Calculated properties

Q: What does B3LYP give for chalcopyrite cadmium silicon arsenide [I-42d, No. 122]?
A: The ε∞ is 11.1.
In experiments on it, the electronic permittivity is 11.6 (in the basal plane).

Q: What does LAK give for tetragonal Na3PS4 [P-421c]?
A: The formation energy per atom is -1.08 eV/atom.

Q: What does r2SCAN meta-GGA give for wurtzite-stannite Cu2MgSiS4?
A: The formation energy per atom is -0.85 eV/atom.

Task: estimate the r²SCAN+D4 result for Cu3Au-type PdAu3.
Answer: a 4.052 Å

Q: What does revPBE give for holmium orthoferrite [Pnma, No. 62] (remark: in its own antiferromagnetic order; 4f moments left out)?
A: The net magnetization is 0.00 μB per atom.
When it is measured, the saturation moment per atom is 0.0082 μB (orthoferrite, in a saturating field, weak ferromagnetic moment of canted antiferromagnet).

Q: What does RPA give for A15 Nb3Al [Pm-3n] (on the r2SCAN structure)?
A: The cohesive energy per atom is 6.22 eV/atom.

Task: estimate the HSE06 hybrid DFT result for Na2O2 [P-62m].
Answer: mean atomic volume 12.3 Å³ per atom
In the lab, Na2O2 (P-62m) shows a volume of 12.40 Å³/atom (diffraction).

Q: What does PBE0 give for sulvanite (Cu3VS4)?
A: The calculated bandgap is 2.78 eV.
In the lab, it shows a band gap of 1.55 eV (powder, optical spectroscopy).

Task: estimate the r²SCANh result for cobalt monoboride [Pnma, No. 62].
Answer: calculated bandgap 0.10 eV
In the lab, it shows a band gap of 0 eV (a metal, no gap).

Q: What does AM05 give for cesium lithium sulfate [Pnma, No. 62]?
A: The calculated minimum direct band gap is 5.31 eV.

Task: estimate the DD-r²SCANH with spin-orbit coupling result for Ca2Ge [Pnma] (on the r2SCAN structure).
Answer: calculated bandgap 0.87 eV

Q: What does HSE06+D3 give for L21 Ni2TiSn?
A: The net magnetization is 0.00 μB per atom.

Q: What does DFT-LDA give for orthorhombic dicobalt silicide?
A: The net magnetization is 0.09 μB per atom.

Q: What does r²SCAN+D4 give for monoclinic zinc diarsenide?
A: The mean atomic volume is 22.9 Å³ per atom.
When it is measured, the volume is 23.29 Å³/atom (diffraction).

Task: estimate the optB88-vdW result for γ-Ni31Si12.
Answer: net magnetization 0.00 μB per atom

Q: What does r²SCAN0 give for spinel zinc ferrite?
A: The a is 8.394 Å.
Experimentally, it has a = 8.416 Å (spinel).

Q: What does DFT (PBE) give for CuNb3O8 [P21/c, No. 14]?
A: The mean atomic volume is 11.9 Å³ per atom.
Experiment gives it a volume of 11.67 Å³/atom (diffraction).

Task: estimate the AM05 result for B4C [Cm].
Answer: G (polycrystalline average) 197 GPa, Young's modulus (isotropic average) 465 GPa and orientation-averaged Poisson's ratio 0.182
Measurements on B4C (R-3m) find a shear modulus of 193 GPa (polycrystal, 295 K, ultrasonic pulse-echo overlap) and a Young's modulus of 441 GPa (298 K). Measurements on B4C (phase not stated) find a Poisson's ratio of 0.17 (ceramic, hot pressed, minor secondary phases, dynamic).

Q: What does optB88-vdW give for mullite-type BiMn2O5 (remark: in its own antiferromagnetic order)?
A: The net magnetization is 0.00 μB per atom.

Task: estimate the r²SCAN0 result for K4Ge(P2S6)2 [C2/c, No. 15] (geometry optimized at the r²SCAN+rVV10 level).
Answer: calculated bandgap 4.08 eV
When K4Ge(P2S6)2 (monoclinic) is measured, the band gap is 3.0 eV (single crystal).

Q: What does r2SCAN meta-GGA give for anti-CdI2-type tantalum hemicarbide?
A: The mean atomic volume is 13.8 Å³ per atom.
Experimentally, it has a volume of 13.77 Å³/atom (293 K, diffraction).

Task: estimate the HSE06 hybrid DFT result for alpha-vanadium pentoxide [Pmmn, No. 59] (geometry optimized at the r²SCAN+rVV10 level).
Answer: calculated bandgap 3.26 eV
Experimentally, V2O5 (Pmmn) has an optical gap of 2.31 eV (powder, diffuse reflectance).

Q: What does revPBE give for spinel ZnGa2O4 [Fd-3m]?
A: The a is 8.506 Å.
In the lab, ZnGa2O4 (Fd-3m) shows a = 8.335 Å (spinel).

Q: What does r²SCANh give for wolframite indium tantalate?
A: The calculated minimum direct band gap is 5.37 eV.